DFT results

With r²SCAN, we obtain for CsCl-type KCl a calculated band gap E_g of 5.82 eV. Measurements on KCl (phase not stated) find a band gap of 8.5 eV (approximate, exciton absorption not clearly separated, optical absorption).

With PBE, we obtain for alpha-LiAlO₂ (+2% biaxial strain in the (0001) plane) a calculated band gap E_g of 5.62 eV.

With MACE-MPA-0 (machine-learned potential), we obtain for Ca₂TiSnO₆ (#25) a Voigt–Reuss–Hill shear modulus of 35.07 GPa and an E_Hill of 94.39 GPa.

With vdW-DF-cx, we obtain for In₃GaS₄ (#121) a calculated band gap E_g of 0.18 eV.

Calculations on RbLaAu4O8 (I-4) with MACE-MPA-0+D3(BJ) (machine-learned potential) yield a formation energy from the elements of -1.11 eV/atom.

Calculations on WMo (#65) (+2% biaxial strain in the (100) plane) with PBEsol yield a density of states at the Fermi level of 0.521 states/eV per atom, a Fermi velocity averaged over the Fermi surface of 7.766 10⁵ m/s, an energy difference ΔE with respect to the unstrained lattice of 21.46 meV atom⁻¹ and an avg. in-plane stress (+ = tension) of 11.04 GPa.

With PBE, we obtain for LaCuTi₂O₆ (#123) (remark: without LO-TO splitting) an ω_max(Γ) of 746 cm-1.

Calculations on InGa₄N₅ (#160) with PBEsol yield an electron effective mass of 0.12 m_e.

Calculations on Ge₅Si (#44) (-3% uniaxial strain along [100]) with PBEsol (remark: without LO-TO splitting) yield an ω_max(Γ) of 394 cm-1.

With PET-MAD-S 1.6 (machine-learned potential), we obtain for CoNi₃Si₈ (#65) (+0.8% uniaxial strain along [010]) a mean atomic volume of 12.8 Å3/atom.

Calculations on FeAs₂S₄ (#62) (at 3 GPa) with PBEsol (remark: doubtful) yield a direction-averaged hole mass m_h (harmonic mean) of 1.976 m_e.

With PBE, we obtain for Ga₄PAs₃ (#38) an electron effective mass of 0.03 m_e. As measured, GaP0.25As0.75 (alloy, F-43m) has an electron mass of 0.15 m_e (5.7e+18 carriers per cm³, 300 K, n-type, reflectivity and Faraday rotation).

Calculations on GaBNSb (Pmm2) (at 6 GPa) with RPBE yield an electronic density of states near the Fermi level (within about 0.2 eV) of 0.246 states/eV per atom.

With PBEsol, we obtain for Si₈C₅Ge₃ (#8) (-2.4% uniaxial strain along [001]) a mean atomic volume of 13.5 Å3/atom.

Calculations on C14 TiZn₂ (+3% biaxial strain in the (0001) plane) with PBEsol yield an energy difference ΔE with respect to the unstrained lattice of 18.23 meV atom⁻¹ and an avg. in-plane stress (+ = tension) of 6.233 GPa.

Calculations on SnSiGe₂ (#156) (+3% biaxial strain in the (0001) plane, other dimensions held) with PBE (remark: without LO-TO splitting) yield an ω_max(Γ) of 328 cm-1.

Calculations on an atomically thin sheet of ZrTiP₂Cl₂ with LDA (remark: doubtful) yield an electronic density of states near the Fermi level (within about 0.2 eV) of 0.132 states/eV per atom.

Calculations on Sr₂ZnN₂ (#139) with GW (G0W0@PBE) yield a calculated band gap E_g of 1.70 eV.

With rigid-ion Morse (force field), we obtain for cubic perovskite BaZrO₃ (+0.5% uniaxial strain along [111]) an energy difference ΔE with respect to the unstrained lattice of 0.247 meV atom⁻¹ and an axial stress under uniaxial loading (tensile positive) of 1.074 GPa.

Calculations on In₄PAs₂Sb (#160) (+1% biaxial strain in the (0001) plane) with PBEsol yield a mean atomic volume of 29.5 Å3/atom.

With PET-MAD-S 1.6 (machine-learned potential), we obtain for Hf₂CoNi₂Si₄ (#44) (at 10 GPa) a mean atomic volume of 13.7 Å3/atom.

With PBE, we obtain for γ-MgH₂ (#60) (+2% biaxial strain in the (001) plane) a static ε_r of 11.2.

Calculations on Na2SrGeS4 (I-42m) (+3% uniaxial strain along [001]) with GW (G0W0@PBE) yield a calculated smallest valence-to-conduction band gap at the same k-point of 4.207 eV. Measurements on unstrained Na2SrGeS4 (R3c) find a band gap of 3.8 eV (powder, optical absorption edge).

With SevenNet-l3i5 (machine-learned potential), we obtain for BiFeO₃ (#161) (+2% biaxial strain in the (10-10) plane) a mean atomic volume of 13.2 Å3/atom. When unstrained BiFeO3 (R3c) is measured, the volume is 12.46 Å³/atom (298 K, diffraction).